crystal; space group; theory; sound velocity, longitudinal [km s⁻¹]; shear wave velocity [km s⁻¹]; θD [K]; experiment
chalcopyrite AgGaS2; -; r2SCAN; 4.50; 2.07; 247; Debye temperature 255 K
Ag; -; BEEF-vdW; 3.32; 1.57; 196; longitudinal speed of sound 3.686 km/s (298 K), transverse speed of sound 1.59 km/s (293 K, isotropic solid), Debye temperature 215 K (representative value)
half-Heusler ZrCoSb; F-43m, #216; revPBE; 5.42; 3.11; 383; longitudinal speed of sound 5.488 km/s (half-Heusler, ceramic), transverse speed of sound 3.144 km/s (half-Heusler, ceramic), Debye temperature 376 K (polycrystal, 96% dense, from elastic constants, from pulse-echo sound velocities)
Nb3Ir; Pm-3n, #223; revPBE+D3; 5.80; 3.13; 405; Debye temperature 377 K (A15)
AlAs; -; r2SCAN+rVV10; 6.07; 3.46; 401; longitudinal speed of sound 5.7 km/s (approximate, derived from GaAs/AlAs superlattice line frequencies with elastic model, along growth axis, Raman folded acoustic phonons), Debye temperature 417 K (sphalerite)
zinc-blende InAs; F-43m; PBE; 3.93; 2.18; 232; longitudinal speed of sound 4.2 km/s, transverse speed of sound 2.35 km/s, Debye temperature 251 K (cubic)
LuCoC2; Amm2, #38; r2SCAN; 5.94; 3.38; 493; Debye temperature 444 K (orthorhombic CeNiC2-type, calorimetric, low temperature specific heat)
alpha-Sc; -; MS2; 6.07; 3.60; 407; longitudinal speed of sound 5.57 km/s (polycrystal, transducer transit time), transverse speed of sound 3.07 km/s, Debye temperature 344 K (calorimetric, about 99.8% purity, specimen I, low-temperature calorimetry)
CsCl-type CsBr; -; PBE+D3; 2.44; 1.41; 136; longitudinal speed of sound 2.491 km/s (CsCl type, single crystal, 286 K, Hill average of single-crystal constants, ultrasonic pulse), transverse speed of sound 1.413 km/s (CsCl type, single crystal, 286 K, Hill average of single-crystal constants, ultrasonic pulse), Debye temperature 137.2 K (CsCl type, single crystal, 286 K, from elastic constants, Hill average of single-crystal constants, ultrasonic pulse)
FeSi2; Cmce; vdW-DF3-opt2; 8.43; 5.08; 723; Debye temperature 618 K (β, powder, 300 to 850 K, from temperature dependence of Mössbauer absorption area, Mössbauer f-factor)
orthorhombic Sb2Se3; Pnma; r2SCAN; 2.43; 1.37; 137; Debye temperature 177.1 K (calorimetric, PPMS relaxation calorimetry)
alpha-Dy; -; BEEF-vdW; 3.00; 1.73; 181; longitudinal speed of sound 2.96 km/s (298 K), transverse speed of sound 1.78 km/s, Debye temperature 186 K (low-temperature value)
tetragonal TiRh; -; LDA; 5.82; 2.52; 351; TiRh (phase not stated): Debye temperature 383 K (calorimetric)
L10 FePt; P4/mmm, #123; LAK; 4.47; 2.33; 316; FePt (L1_0, P4/mmm): Debye temperature 340 K (correlated Debye model)
bismite (Bi2O3); -; RPBE; 2.37; 1.51; 177; Debye temperature 316 K (α)
alpha-Co; P6_3/mmc, #194; optB88-vdW; 6.30; 3.40; 510; longitudinal speed of sound 5798 m/s (hcp, polycrystal), transverse speed of sound 3.049 km/s (298 K), Debye temperature 440 K (calorimetric, Debye fit near T = 0.3 theta)
face-centered cubic Pb; -; LDA; 2.43; 1.05; 113; longitudinal speed of sound 2.16 km/s (polycrystal, 295 K), transverse speed of sound 700 m/s (rolled), Debye temperature 105 K (0 K, from elastic constants)
KF; Fm-3m; revTPSS; 4.54; 2.60; 317; longitudinal speed of sound 4.63 km/s (rock salt, polycrystal), transverse speed of sound 2.571 km/s (rock salt, 295 K, Hill average of single-crystal constants, ultrasonic pulse), Debye temperature 332.8 K (NaCl structure, 0 K, from elastic constants, low-temperature limit)
Ti2CS; P63/mmc; r2SCAN+rVV10; 9.06; 5.54; 786; longitudinal speed of sound 8180 m/s (polycrystal), transverse speed of sound 5248 m/s (polycrystal), Debye temperature 765 K (hexagonal 211 MAX phase, ceramic, calorimetric, specific heat)
CeCo3B2; P6/mmm, #191; vdW-DF3-opt2; 6.70; 3.68; 551; Debye temperature 278 K (calorimetric, specific heat)
ordered Mg0.75Cd0.25; P6_3/mmc, #194; r2SCAN+rVV10; 4.75; 2.70; 322; Debye temperature 290 K (measured at about half the Debye temperature)
rock-salt NaF; Fm-3m; r2SCAN; 5.99; 3.54; 507; longitudinal speed of sound 5.663 km/s (NaCl structure, polycrystal, derived from elastic constants and density, VRH average), transverse speed of sound 3.33 km/s (isotropic speed), Debye temperature 492 K (NaCl structure, from elastic constants, near 0 K)
alpha-Sm; -; SCAN; 2.92; 1.66; 171; longitudinal speed of sound 2.875 km/s (293 K), transverse speed of sound 1.618 km/s (293 K), Debye temperature 169 K (low-temperature limit)
Au; -; MS2; 3.31; 1.15; 150; longitudinal speed of sound 3240 m/s (293 K, hard-drawn), transverse speed of sound 1.2 km/s (polycrystal, 295 K), Debye temperature 165 K (low-temperature value)